Relaxed structures from a DFT study of Mo on Si's site in Si2ON2 (Cmc21)

They can include metastable forms and reference structures, such as a clean host or a free molecule. Learned potentials proposed many of the starting structures, and made any amorphous part.

A periodic cell (MoN32O16Si31, charge -2, atomic moments summing to 1.8 μB), relaxed in r2SCAN with forces of up to 0.31 eV/Å left:
80
Lattice="8.8846 -5.5009 0 -8.8846 -5.5009 0 0 -5.5009 -9.712" pbc="T T T"
Si 7.496 -10.127 -9.623
O -4.47 -12.592 -9.497
O 4.414 -12.602 -9.521
O 0.002 -9.838 -9.492
N -2.462 -14.386 -8.951
N 1.915 -11.691 -8.997
N 6.917 -11.683 -9.011
N -1.973 -11.646 -8.969
N 2.538 -8.981 -9.004
N -2.5 -8.904 -8.987
N 2.43 -14.385 -8.941
N 1.809 -6.359 -8.94
O 8.592 -10.269 -8.118
Si -1.346 -6.106 -7.386
Si -1.592 -11.783 -7.297
Si 1.569 -11.84 -7.317
Si -6.015 -9.089 -7.323
Si 2.886 -9.078 -7.322
Si 6.035 -9.052 -7.285
Si -2.837 -8.97 -7.297
Si 1.541 -6.36 -7.268
O -0.015 -12.111 -7.067
O 4.454 -9.37 -7.091
O -4.419 -9.327 -7.081
O 0.041 -6.816 -6.791
N 2.472 -13.085 -6.552
N 1.966 -10.328 -6.571
N 2.553 -7.578 -6.555
N -2.433 -7.472 -6.587
N -2.5 -13.025 -6.529
N -6.847 -10.367 -6.521
N -1.942 -10.266 -6.549
N 6.803 -10.313 -6.443
Si 1.603 -10.174 -4.894
Si -1.553 -10.12 -4.877
Si -6.001 -7.438 -4.903
Si -2.834 -7.373 -4.936
Si 2.907 -7.423 -4.896
Si 6.046 -7.379 -4.854
Si -1.586 -4.654 -4.852
Si 1.59 -4.691 -4.888
O -4.431 -7.099 -4.667
O 0.012 -4.363 -4.655
O 0.033 -9.821 -4.649
O 4.469 -7.065 -4.601
N 1.925 -11.719 -4.183
N 2.561 -8.938 -4.164
N -1.92 -11.632 -4.114
N -6.384 -8.941 -4.13
N -2.47 -8.878 -4.122
N 6.435 -8.877 -4.089
N 1.958 -6.2 -4.121
N -1.961 -6.149 -4.083
Si 2.895 -9.087 -2.478
Si -7.299 -6.325 -2.5
Si 1.574 -6.34 -2.457
Si 2.867 -3.576 -2.46
Si -2.856 -9.059 -2.442
Si -1.584 -6.309 -2.429
Si 7.303 -6.259 -2.419
Si -2.841 -3.534 -2.433
O 0.003 -12.114 -2.191
O -4.444 -9.368 -2.231
O 4.474 -9.367 -2.21
O -0.005 -6.643 -2.197
N 1.975 -10.329 -1.859
N -1.985 -10.289 -1.671
N -6.407 -7.579 -1.71
N 2.485 -7.583 -1.708
N -2.51 -7.54 -1.676
N 6.394 -7.533 -1.692
N -1.93 -4.789 -1.682
N 1.944 -4.826 -1.708
Mo 1.083 -10.18 -0.043
Si -2.884 -7.414 -0.002
Si 2.844 -7.449 -0.022
Si 1.573 -4.681 -0.03
Si -1.583 -4.64 -0.008
Si -2.883 -1.886 -0.019
Si 2.836 -1.938 -0.025

A periodic cell (MoN32O16Si31, charge -4, atomic moments summing to 1.7 μB), relaxed in r2SCAN with forces of up to 0.39 eV/Å left:
80
Lattice="8.8846 -5.5009 0 -8.8846 -5.5009 0 0 -5.5009 -9.712" pbc="T T T"
Si -1.271 -15.665 -9.708
Si -2.882 -12.992 -9.705
O 4.527 -12.312 -9.682
Si -1.61 -10.194 -9.698
Si 1.588 -10.207 -9.707
Si 2.809 -7.387 -9.708
O -4.455 -12.625 -9.52
O -0.021 -9.89 -9.495
Mo 1.026 -15.217 -9.427
N -2.516 -14.497 -8.992
N 1.988 -11.704 -9.028
N 7.006 -11.735 -8.971
N 2.507 -8.957 -8.99
N -5.821 -8.894 -8.98
N -2.561 -8.941 -8.962
N 1.862 -6.237 -8.971
N -1.975 -11.707 -8.944
O 0.561 -13.677 -8.301
Si 1.308 -12.332 -7.534
Si -1.62 -11.837 -7.261
Si 2.822 -9.178 -7.299
Si -5.926 -9.11 -7.338
Si -2.894 -9.065 -7.267
Si 5.997 -9.122 -7.341
Si 1.583 -6.352 -7.341
Si -1.516 -6.328 -7.32
O 4.431 -9.44 -7.067
O 0.019 -6.674 -6.913
O -0.093 -11.926 -6.776
O -4.4 -9.408 -6.799
N 1.938 -10.426 -6.599
N 2.494 -7.622 -6.556
N 2.46 -13.156 -6.527
N -2.54 -13.108 -6.549
N -6.851 -10.377 -6.544
N -2.006 -10.321 -6.533
N 6.915 -10.346 -6.536
N -2.469 -7.563 -6.537
Si 1.572 -10.248 -4.962
Si -1.577 -10.203 -4.875
Si -2.879 -7.452 -4.872
Si 2.839 -7.494 -4.891
Si 5.993 -7.468 -4.878
Si -6.054 -7.439 -4.896
Si -1.566 -4.707 -4.883
Si 1.613 -4.706 -4.902
O 0.016 -4.401 -4.663
O -0.01 -9.887 -4.639
O 4.423 -7.167 -4.616
O -4.454 -7.133 -4.64
N -1.988 -11.714 -4.133
N 1.929 -11.722 -4.12
N -6.399 -8.954 -4.107
N -2.49 -8.953 -4.101
N 2.465 -8.981 -4.14
N 6.405 -8.969 -4.112
N -1.959 -6.206 -4.1
N 1.957 -6.213 -4.12
Si 7.294 -6.359 -2.453
Si -2.863 -9.14 -2.417
Si 2.788 -9.144 -2.433
Si -1.575 -6.366 -2.426
Si -7.345 -6.277 -2.422
Si 1.606 -6.345 -2.438
Si -2.901 -3.622 -2.442
Si 2.84 -3.555 -2.432
O -0.029 -12.246 -2.289
O 4.412 -9.445 -2.266
O -4.462 -9.376 -2.215
O 0.01 -6.645 -2.221
N -2.002 -10.401 -1.685
N 1.806 -10.288 -1.736
N -6.417 -7.558 -1.688
N -2.478 -7.614 -1.675
N 2.545 -7.574 -1.722
N 6.416 -7.64 -1.696
N -1.982 -4.866 -1.665
N 1.93 -4.818 -1.694
Si 3.002 -7.422 -0.036
Si -2.849 -1.884 -0.029

A periodic cell (MoN32O16Si31, charge -4), relaxed in r2SCAN with forces of up to 0.28 eV/Å left:
80
Lattice="8.8846 -5.5009 0 -8.8846 -5.5009 0 0 -5.5009 -9.712" pbc="T T T"
Si -2.874 -12.988 -9.711
O 4.515 -12.33 -9.682
Si -1.606 -10.196 -9.703
Si 7.547 -10.179 -9.686
O -4.441 -12.626 -9.523
O -0.02 -9.889 -9.497
Mo 1.009 -15.234 -9.322
N -2.521 -14.492 -8.984
N -6.983 -11.704 -8.994
N 1.998 -11.699 -9.034
N 6.981 -11.744 -8.972
N -5.82 -8.909 -8.983
N -2.56 -8.95 -8.964
N 2.496 -8.941 -8.997
N -1.966 -11.711 -8.948
O 0.616 -13.672 -8.336
Si 1.34 -12.29 -7.524
Si 1.557 -6.298 -7.369
Si -1.625 -11.835 -7.263
Si 2.804 -9.154 -7.302
Si -5.939 -9.129 -7.342
Si -2.898 -9.067 -7.268
Si 5.984 -9.118 -7.33
Si -1.521 -6.33 -7.321
O 4.416 -9.425 -7.073
O 0.01 -6.688 -6.923
O -0.094 -11.949 -6.807
O -4.401 -9.405 -6.806
N 1.932 -10.422 -6.606
N 2.468 -7.603 -6.569
N 2.457 -13.162 -6.529
N -2.539 -13.106 -6.547
N -6.81 -10.393 -6.496
N -2.006 -10.323 -6.532
N 6.904 -10.348 -6.537
N -2.47 -7.566 -6.537
Si 1.574 -10.245 -4.963
Si -1.578 -10.204 -4.874
Si -2.881 -7.454 -4.873
Si 2.827 -7.488 -4.904
Si 5.988 -7.465 -4.874
Si -6.056 -7.444 -4.897
Si -1.564 -4.708 -4.885
Si 1.621 -4.715 -4.881
O 0.018 -4.405 -4.665
O -0.012 -9.892 -4.646
O 4.417 -7.165 -4.63
O -4.455 -7.135 -4.642
N -1.986 -11.715 -4.127
N 1.928 -11.721 -4.124
N -6.399 -8.952 -4.1
N -2.491 -8.954 -4.099
N 2.466 -8.981 -4.147
N 6.407 -8.968 -4.117
N -1.958 -6.208 -4.101
N 1.949 -6.221 -4.108
Si -2.865 -9.141 -2.417
Si 2.788 -9.147 -2.433
Si -1.568 -6.368 -2.429
Si 1.61 -6.352 -2.431
Si 7.298 -6.36 -2.447
Si -7.327 -6.264 -2.418
Si -2.899 -3.625 -2.447
Si 2.84 -3.557 -2.431
O -0.02 -12.223 -2.265
O 4.417 -9.446 -2.276
O -4.461 -9.379 -2.212
O 0.013 -6.646 -2.211
N -2.015 -10.405 -1.674
N 1.833 -10.292 -1.712
N -6.409 -7.559 -1.695
N -2.469 -7.619 -1.675
N 2.565 -7.571 -1.737
N 6.421 -7.645 -1.697
N -1.98 -4.869 -1.669
N 1.93 -4.818 -1.696
Si 2.987 -7.444 -0.047
Si 1.591 -4.702 -0.001
Si -2.865 -1.901 -0.033
Si 2.827 -1.877 -0.011

A periodic cell (MoN32O16Si31, charge -4, atomic moments summing to 3.2 μB), relaxed in r2SCAN with forces of up to 0.29 eV/Å left:
80
Lattice="8.8846 -5.5009 0 -8.8846 -5.5009 0 0 -5.5009 -9.712" pbc="T T T"
Si 1.583 -10.253 -9.668
Si -1.598 -10.177 -9.704
Si 2.799 -7.432 -9.694
Mo 0.999 -15.205 -9.581
O 4.499 -12.341 -9.623
O -4.467 -12.623 -9.538
O -0.016 -9.877 -9.479
N -2.54 -14.477 -9.004
N 1.88 -11.801 -9.022
N -1.984 -11.69 -8.956
N 6.988 -11.698 -8.97
N 2.545 -9.018 -8.981
N -5.902 -8.936 -8.995
N -2.548 -8.921 -8.969
N 1.869 -6.297 -8.946
O 0.498 -13.9 -8.044
Si 1.218 -12.523 -7.553
Si -1.624 -11.803 -7.272
Si 2.844 -9.171 -7.273
Si -5.95 -9.121 -7.335
Si 6.011 -9.096 -7.339
Si -2.892 -9.048 -7.275
Si 1.613 -6.365 -7.329
Si -1.521 -6.315 -7.315
O 4.459 -9.413 -7.046
O 0.021 -6.632 -6.936
O -0.084 -11.85 -6.838
O -4.401 -9.392 -6.847
N -2.521 -13.083 -6.554
N 1.978 -10.378 -6.557
N 2.48 -13.15 -6.532
N -6.824 -10.394 -6.529
N -2.009 -10.297 -6.53
N 6.938 -10.321 -6.547
N 2.518 -7.611 -6.539
N -2.472 -7.544 -6.541
Si 1.593 -10.236 -4.955
Si -1.56 -10.18 -4.878
Si 2.859 -7.488 -4.881
Si -6.054 -7.438 -4.902
Si -2.882 -7.431 -4.875
Si 6.008 -7.448 -4.883
Si -1.547 -4.689 -4.89
Si 1.629 -4.712 -4.898
O 0.032 -4.4 -4.659
O 0.002 -9.869 -4.627
O -4.455 -7.126 -4.633
O 4.443 -7.149 -4.608
N -1.974 -11.694 -4.139
N 1.916 -11.735 -4.128
N -6.395 -8.956 -4.101
N 2.492 -8.972 -4.131
N -2.489 -8.933 -4.111
N 6.43 -8.946 -4.116
N -1.955 -6.186 -4.109
N 1.969 -6.213 -4.11
Si 7.292 -6.346 -2.462
Si -2.886 -9.11 -2.44
Si 2.825 -9.146 -2.449
Si -1.56 -6.353 -2.437
Si 1.619 -6.359 -2.432
Si -7.335 -6.298 -2.433
Si -2.879 -3.607 -2.447
Si 2.823 -3.571 -2.422
O -0.035 -12.22 -2.275
O 4.443 -9.457 -2.265
O -4.471 -9.368 -2.219
O 0.018 -6.656 -2.234
N 1.853 -10.309 -1.782
N -2.04 -10.385 -1.705
N -6.44 -7.585 -1.676
N -2.485 -7.593 -1.688
N 2.586 -7.578 -1.733
N 6.402 -7.614 -1.695
N -1.952 -4.846 -1.675
N 1.94 -4.846 -1.665
Si -1.378 -10.142 -0.049
Si -2.898 -7.465 -0.008
Si 2.969 -7.452 -0.032
Si -2.862 -1.87 -0.023

A periodic cell (MoN32O16Si31, charge -1, atomic moments summing to 2.6 μB), relaxed in r2SCAN with forces of up to 0.24 eV/Å left:
80
Lattice="8.8846 -5.5009 0 -8.8846 -5.5009 0 0 -5.5009 -9.712" pbc="T T T"
Si -3.018 -12.86 -9.702
Si -1.537 -10.178 -9.689
Si -2.833 -7.407 -9.702
O 4.475 -12.568 -9.567
O -4.563 -12.401 -9.562
Si 7.094 -10.047 -9.581
O 0.047 -9.905 -9.445
O -0.431 -14.92 -8.996
N 1.957 -11.764 -8.993
N -6.257 -8.973 -8.977
N 2.593 -9.027 -8.996
N 1.75 -6.388 -8.996
N -1.99 -11.682 -8.947
N 6.899 -11.637 -8.921
N -2.445 -8.912 -8.936
N 5.961 -8.913 -8.949
Si 1.578 -11.908 -7.321
Si -1.565 -11.836 -7.286
Si -5.974 -9.149 -7.335
Si -2.842 -9.076 -7.264
Si 2.831 -9.119 -7.294
Si 1.519 -6.368 -7.334
Si -1.606 -6.281 -7.256
Si 5.897 -9.035 -7.232
O -0.003 -12.208 -7.07
O -4.397 -9.449 -7
O -0.053 -6.605 -6.944
O 4.37 -9.399 -6.836
N 2.517 -13.139 -6.569
N -6.896 -10.388 -6.567
N 1.904 -10.378 -6.578
N 2.444 -7.61 -6.561
N -2.516 -13.035 -6.508
N -1.886 -10.308 -6.516
N 6.863 -10.281 -6.515
N -2.514 -7.553 -6.516
Si 1.608 -10.234 -4.886
Si -6.023 -7.511 -4.906
Si 2.891 -7.472 -4.91
Si 1.594 -4.755 -4.907
Si -1.565 -4.653 -4.868
Si -1.52 -10.14 -4.841
Si -2.879 -7.408 -4.845
Si 6.047 -7.374 -4.823
O 0.024 -4.404 -4.665
O 0.053 -9.826 -4.587
O -4.462 -7.145 -4.599
O 4.458 -7.082 -4.626
N 1.873 -11.806 -4.208
N 2.605 -9.004 -4.186
N -6.364 -9.026 -4.146
N -2.448 -8.901 -4.079
N 6.5 -8.866 -4.086
N 1.936 -6.264 -4.131
N -1.984 -6.145 -4.086
N -1.912 -11.631 -4.05
Si 3 -9.137 -2.507
Si -7.209 -6.376 -2.502
Si 1.567 -6.421 -2.458
Si 2.867 -3.672 -2.469
Si -2.874 -9.05 -2.416
Si -1.584 -6.326 -2.418
Si 7.371 -6.237 -2.365
Si -2.732 -3.518 -2.418
O -4.433 -9.457 -2.233
O 4.586 -9.268 -2.223
O -0.02 -6.724 -2.214
O 0.076 -11.951 -2.085
N 2.281 -10.475 -1.874
N -6.436 -7.699 -1.721
N 2.48 -7.668 -1.71
N -2.558 -7.532 -1.653
N 1.956 -4.916 -1.702
N -1.871 -4.8 -1.659
N -1.95 -10.25 -1.593
N 6.529 -7.536 -1.635
Mo 1.211 -10.136 -0.151
Si 2.91 -7.502 -0.036
Si 1.62 -4.748 -0.019
Si 2.797 -1.961 -0.044

A periodic cell (MoN64O32Si63, charge -4, atomic moments summing to 1.7 μB), relaxed in r2SCAN with forces of up to 0.14 eV/Å left:
160
Lattice="-8.8846 0 9.712 8.8846 0 9.712 -8.8846 11.0019 0" pbc="T T T"
Si -2.849 3.538 0.014
N -6.348 7.567 0.74
Si -2.863 1.913 2.39
Si -6.042 7.466 2.418
Si -7.347 10.205 2.374
Si -1.614 4.705 2.454
O -4.469 7.158 2.679
O -8.897 9.849 2.789
N 2.041 0.649 3.183
N -1.978 0.678 3.192
N -2.512 3.426 3.181
N -6.934 6.197 3.189
N -6.434 8.935 3.196
Si -1.563 0.828 4.838
Si 1.605 0.842 4.818
Si -1.561 6.341 4.849
Si -11.748 9.088 4.847
Si -6.038 9.09 4.845
Si -5.995 3.581 4.877
Si -2.857 3.576 4.853
Si -7.304 6.332 4.865
O 0.015 1.147 5.059
O -4.422 3.931 5.11
O -8.883 6.643 5.108
O -4.454 9.392 5.089
N -6.348 2.076 5.601
N -2.481 2.07 5.613
N 2.481 2.094 5.616
N -6.924 4.831 5.621
N -1.931 4.821 5.607
N -6.404 7.584 5.626
N -2.504 7.575 5.611
N -10.82 10.326 5.62
N -6.932 10.34 5.624
Si -6.057 1.892 7.329
Si -2.882 1.923 7.282
Si 2.861 1.952 7.272
Si -7.277 4.675 7.315
Si -1.552 4.677 7.273
Si 1.591 4.705 7.266
Si -11.756 7.427 7.29
Si -6.031 7.43 7.301
Si -2.877 7.425 7.283
Si -10.457 10.184 7.29
Si -7.302 10.197 7.288
Si -1.583 10.174 7.282
O -4.443 1.596 7.51
O 4.43 1.635 7.517
O -8.87 4.366 7.505
O 0.019 4.379 7.54
O -4.452 7.092 7.511
O -8.88 9.874 7.538
N -7.068 0.731 7.96
N -1.951 0.685 8.049
N 1.938 0.708 8.047
N -2.439 3.415 8.034
N -6.309 3.461 8.02
N 2.491 3.452 8.044
N -10.831 6.183 8.047
N -1.945 6.179 8.037
N 1.968 6.197 8.04
N -11.369 8.935 8.047
N -2.524 8.925 8.031
N -6.391 8.95 8.044
N -6.95 6.201 8.062
Si -1.595 0.85 9.722
Si 1.568 0.845 9.72
Si 7.58 0.836 9.719
Si -5.858 3.601 9.707
Si -2.83 3.632 9.7
Si 2.878 3.594 9.711
Si -10.456 6.326 9.727
Si -1.543 6.346 9.705
Si 1.602 6.352 9.707
Si -14.951 9.15 9.717
Si -11.774 9.094 9.716
Si -6.028 9.07 9.727
Si -2.872 9.095 9.712
O -4.328 4.214 9.811
Si -7.297 6.293 9.771
O 4.45 3.922 9.942
O 0.028 6.695 9.933
O -13.336 9.413 9.943
O -4.457 9.384 9.944
O -0.014 1.173 9.957
Mo -7.872 1.25 9.973
O -8.886 6.642 9.962
N 6.358 2.034 10.445
N -6.924 4.777 10.428
N -5.851 2.126 10.472
N -2.523 2.102 10.479
N 2.49 2.09 10.476
N -10.845 4.826 10.483
N -1.83 4.816 10.462
N 1.942 4.829 10.471
N -11.385 7.583 10.471
N -6.394 7.578 10.475
N -2.486 7.563 10.453
N -15.915 10.273 10.46
N -10.834 10.337 10.475
N -6.942 10.341 10.467
N -1.978 10.305 10.469
O -8.436 2.751 11.144
Si -7.651 4.012 11.825
Si -5.875 1.886 12.114
Si -1.533 4.691 12.147
Si 1.6 4.689 12.15
Si -2.854 7.446 12.129
Si -11.785 7.455 12.143
Si -10.427 10.185 12.144
Si -1.552 10.198 12.109
Si -2.834 1.937 12.173
Si 2.871 1.934 12.153
Si -6.023 7.393 12.17
Si -7.284 10.182 12.154
O -4.412 7.132 12.346
O 4.436 1.597 12.392
O 0.033 4.352 12.431
O -8.861 9.814 12.363
O -4.338 1.561 12.626
O -8.944 4.663 12.593
N -1.845 0.711 12.884
N 1.912 0.714 12.897
N -6.443 3.349 12.89
N -2.465 3.459 12.899
N 2.531 3.457 12.9
N -10.939 6.2 12.922
N -6.89 6.216 12.899
N -1.92 6.199 12.893
N -2.479 8.943 12.897
N -11.385 8.962 12.891
N -6.313 8.984 12.878
Si -6.064 3.605 14.513
Si -7.299 6.333 14.478
Si -1.554 0.84 14.583
Si 1.587 0.834 14.6
Si -2.893 3.583 14.569
Si -1.574 6.333 14.572
Si -11.76 9.087 14.567
Si -6.017 9.08 14.569
O 0.01 1.179 14.846
O -4.467 3.908 14.769
O -8.887 6.672 14.812
O -4.431 9.402 14.838
N -2.503 2.078 15.321
N -6.95 4.835 15.319
N -1.962 4.828 15.329
N -6.4 7.582 15.33
N -2.485 7.579 15.331
N -10.839 10.326 15.303
N -6.952 10.312 15.304
Si -2.857 1.897 17.015
Si -1.566 4.667 17.003
Si -6.029 7.47 16.988
Si -7.347 10.229 17.018
O -4.444 7.123 17.235
O -8.912 9.757 17.16
N -1.994 0.638 17.737
N -6.39 8.964 17.745
N -2.489 3.429 17.752

A periodic cell (MoN32O16Si31, charge -4, net moment 2 μB), relaxed in HSE06:
80
Lattice="8.8846 -5.5009 0 -8.8846 -5.5009 0 0 -5.5009 -9.712" pbc="T T T"
O 4.52 -12.339 -9.665
Si -1.611 -10.191 -9.705
Si 1.581 -10.222 -9.675
Si 2.811 -7.412 -9.705
Mo 1.034 -15.283 -9.467
O -4.452 -12.652 -9.532
O -0.027 -9.897 -9.495
N -2.484 -14.487 -8.993
N 1.937 -11.751 -9.022
N 6.986 -11.735 -8.963
N 2.508 -8.971 -8.972
N -5.88 -8.893 -8.963
N -2.555 -8.94 -8.962
N 1.88 -6.251 -8.966
N -1.994 -11.697 -8.948
O 0.455 -13.787 -8.297
Si 1.224 -12.512 -7.623
Si -1.619 -11.816 -7.272
Si -5.923 -9.123 -7.322
Si -2.881 -9.059 -7.267
Si 2.851 -9.138 -7.271
Si 6.03 -9.11 -7.343
Si -1.507 -6.329 -7.319
Si 1.593 -6.35 -7.335
O 4.468 -9.385 -7.082
O -0.066 -11.872 -6.872
O 0.026 -6.674 -6.926
O -4.391 -9.385 -6.814
N 2.398 -13.178 -6.537
N -2.493 -13.102 -6.542
N -6.848 -10.377 -6.536
N -2.009 -10.319 -6.523
N 2.003 -10.332 -6.532
N 6.927 -10.346 -6.537
N -2.454 -7.564 -6.534
N 2.527 -7.577 -6.543
Si -1.567 -10.192 -4.869
Si 1.59 -10.212 -4.945
Si 2.856 -7.473 -4.876
Si 6.01 -7.462 -4.878
Si -6.084 -7.428 -4.913
Si -2.894 -7.45 -4.878
Si -1.567 -4.709 -4.883
Si 1.612 -4.704 -4.895
O -4.475 -7.146 -4.693
O 0.014 -4.423 -4.662
O -0.007 -9.882 -4.631
O 4.445 -7.161 -4.618
N -1.98 -11.706 -4.132
N 1.934 -11.706 -4.115
N 6.419 -8.962 -4.111
N -6.423 -8.939 -4.103
N -2.492 -8.944 -4.102
N 2.46 -8.944 -4.105
N -1.986 -6.199 -4.098
N 1.982 -6.192 -4.1
Si 7.299 -6.358 -2.455
Si -2.871 -9.133 -2.422
Si 2.797 -9.134 -2.422
Si -1.577 -6.363 -2.432
Si -7.34 -6.284 -2.425
Si 1.608 -6.341 -2.426
Si -2.896 -3.616 -2.443
Si 2.83 -3.558 -2.429
O -0.027 -12.233 -2.29
O 4.421 -9.425 -2.256
O -4.468 -9.364 -2.233
O 0.008 -6.633 -2.238
N -2.023 -10.404 -1.693
N 1.839 -10.304 -1.735
N -6.43 -7.57 -1.681
N -2.469 -7.615 -1.678
N 2.533 -7.576 -1.703
N 6.424 -7.638 -1.693
N -1.985 -4.865 -1.669
N 1.943 -4.826 -1.666
Si -1.293 -10.188 -0.015
Si -2.879 -7.492 0
Si 2.996 -7.428 -0.031
Si -2.851 -1.888 -0.028

A periodic cell (MoN32O16Si31, charge -4, net moment 4 μB), relaxed in HSE06 with forces of up to 0.25 eV/Å left:
80
Lattice="8.8846 -5.5009 0 -8.8846 -5.5009 0 0 -5.5009 -9.712" pbc="T T T"
Si 1.582 -10.254 -9.665
Si -1.596 -10.178 -9.707
Si 2.799 -7.438 -9.692
Mo 1.013 -15.206 -9.583
O 4.503 -12.356 -9.623
O -4.467 -12.629 -9.542
O -0.017 -9.884 -9.482
N -2.538 -14.469 -8.998
N 1.881 -11.804 -9.024
N -1.989 -11.687 -8.956
N 6.981 -11.7 -8.965
N 2.54 -9.018 -8.975
N -5.912 -8.928 -8.986
N -2.54 -8.922 -8.967
N 1.879 -6.299 -8.94
O 0.482 -13.902 -8.048
Si 1.215 -12.542 -7.57
Si -1.625 -11.805 -7.275
Si 2.848 -9.163 -7.267
Si -5.946 -9.124 -7.329
Si 6.015 -9.096 -7.335
Si -2.886 -9.049 -7.276
Si 1.611 -6.364 -7.324
Si -1.521 -6.316 -7.313
O 4.464 -9.4 -7.047
O -0.079 -11.855 -6.857
O -4.396 -9.384 -6.855
O 0.02 -6.63 -6.939
N -2.513 -13.084 -6.55
N 2.46 -13.161 -6.529
N -6.82 -10.395 -6.524
N 1.992 -10.362 -6.543
N -2.009 -10.302 -6.529
N 6.934 -10.325 -6.544
N 2.518 -7.606 -6.533
N -2.469 -7.549 -6.539
Si 1.594 -10.229 -4.951
Si -1.56 -10.18 -4.878
Si 2.862 -7.482 -4.877
Si -6.062 -7.438 -4.901
Si -2.885 -7.431 -4.876
Si 6.01 -7.449 -4.881
Si -1.55 -4.692 -4.888
Si 1.625 -4.712 -4.896
O 0.028 -4.41 -4.662
O 0 -9.872 -4.633
O 4.447 -7.151 -4.613
O -4.46 -7.133 -4.65
N -1.976 -11.692 -4.139
N 1.921 -11.728 -4.125
N -6.407 -8.953 -4.098
N 2.489 -8.964 -4.128
N -2.487 -8.931 -4.112
N 6.435 -8.944 -4.114
N -1.966 -6.185 -4.105
N 1.975 -6.207 -4.105
Si 2.829 -9.14 -2.45
Si 7.294 -6.347 -2.463
Si -2.888 -9.109 -2.442
Si -1.561 -6.355 -2.436
Si 1.618 -6.358 -2.43
Si -7.334 -6.297 -2.432
Si -2.877 -3.607 -2.447
Si 2.82 -3.571 -2.421
O -0.034 -12.211 -2.278
O 4.447 -9.449 -2.267
O -4.473 -9.361 -2.227
O 0.017 -6.651 -2.24
N 1.866 -10.309 -1.784
N -2.05 -10.389 -1.712
N -6.445 -7.587 -1.674
N -2.479 -7.597 -1.687
N 2.584 -7.575 -1.733
N 6.41 -7.618 -1.694
N -1.954 -4.849 -1.675
N 1.942 -4.846 -1.661
Si -1.398 -10.146 -0.053
Si -2.898 -7.463 -0.01
Si 2.971 -7.449 -0.035
Si -2.859 -1.874 -0.025

A periodic cell (MoN32O16Si31, charge -4, net moment 2 μB), relaxed in DD-RSH-CAM with forces of up to 0.23 eV/Å left:
80
Lattice="8.8846 -5.5009 0 -8.8846 -5.5009 0 0 -5.5009 -9.712" pbc="T T T"
O 4.524 -12.403 -9.691
Si -1.61 -10.202 -9.705
Si 1.581 -10.242 -9.665
Si 2.8 -7.429 -9.701
O -4.465 -12.699 -9.563
Mo 1.028 -15.286 -9.491
O -0.027 -9.958 -9.517
N -2.481 -14.474 -8.982
N 1.94 -11.77 -9.014
N 2.486 -8.98 -8.959
N -2.521 -8.934 -8.953
N 1.896 -6.262 -8.951
N -2.027 -11.692 -8.943
N 6.955 -11.721 -8.947
N -5.911 -8.888 -8.943
O 0.444 -13.82 -8.277
Si 1.212 -12.556 -7.641
Si -1.619 -11.812 -7.277
Si -5.916 -9.118 -7.31
Si -2.865 -9.056 -7.264
Si 2.852 -9.119 -7.262
Si 6.028 -9.095 -7.336
Si -1.516 -6.319 -7.312
Si 1.598 -6.341 -7.329
O 4.467 -9.321 -7.098
O 0.024 -6.611 -6.955
O -0.061 -11.857 -6.947
O -4.378 -9.346 -6.843
N 2.381 -13.187 -6.53
N -2.467 -13.1 -6.531
N -6.827 -10.378 -6.525
N -2.011 -10.323 -6.514
N 2.031 -10.3 -6.5
N 6.903 -10.345 -6.528
N -2.43 -7.57 -6.523
N 2.508 -7.569 -6.529
Si -1.563 -10.198 -4.864
Si 1.597 -10.213 -4.93
Si -2.894 -7.456 -4.876
Si 2.859 -7.476 -4.871
Si 6.014 -7.465 -4.875
Si -6.087 -7.438 -4.913
Si -1.568 -4.714 -4.881
Si 1.612 -4.713 -4.892
O -4.475 -7.198 -4.717
O 0.013 -4.472 -4.687
O -0.005 -9.93 -4.643
O 4.449 -7.203 -4.642
N -1.998 -11.7 -4.123
N 1.955 -11.709 -4.112
N 6.443 -8.955 -4.102
N -6.446 -8.94 -4.094
N -2.472 -8.941 -4.096
N 2.447 -8.933 -4.092
N -2.008 -6.194 -4.092
N 2.001 -6.19 -4.089
Si 7.3 -6.343 -2.454
Si -2.879 -9.122 -2.425
Si 2.811 -9.126 -2.424
Si -1.58 -6.356 -2.432
Si -7.329 -6.281 -2.429
Si 1.606 -6.341 -2.422
Si -2.881 -3.6 -2.44
Si 2.822 -3.558 -2.426
O -0.025 -12.158 -2.311
O 4.435 -9.354 -2.272
O -4.472 -9.314 -2.26
O 0.004 -6.589 -2.261
N -2.057 -10.403 -1.689
N 1.893 -10.319 -1.743
N -6.464 -7.585 -1.671
N -2.456 -7.614 -1.673
N 2.504 -7.587 -1.688
N 6.464 -7.637 -1.681
N -2.001 -4.866 -1.664
N 1.966 -4.84 -1.653
Si -1.327 -10.186 -0.021
Si -2.891 -7.493 -0.002
Si 2.996 -7.44 -0.027
Si -2.84 -1.895 -0.025
